{"compound": "PbSi3", "space_group": "R3m", "system": "cell parameters taken from SnSi3", "method": "DFT (PBEsol)", "remark": "without LO-TO splitting", "highest optical phonon frequency at Γ [cm⁻¹]": 473}
{"compound": "SbTaO4", "space_group": "Pmn21", "method": "SevenNet-l3i5 (machine-learned potential)", "remark": "without LO-TO splitting", "highest optical phonon frequency at Γ [cm⁻¹]": 727}
{"compound": "cubic Rb2SiF6", "system": "+1% uniaxial deformation along [001], cell otherwise fixed", "lab value": "unstrained Rb2SiF6 (Fm-3m): highest zone-centre phonon 732 cm⁻¹ (powder, infrared absorption in Nujol mull)", "method": "r2SCAN meta-GGA", "remark": "without LO-TO splitting", "highest optical phonon frequency at Γ [cm⁻¹]": 726}
{"compound": "BSb", "system": "atomically thin sheet, in-plane strain: -1%, biaxial", "method": "DFT-LDA", "remark": "without LO-TO splitting", "highest optical phonon frequency at Γ [cm⁻¹]": 763}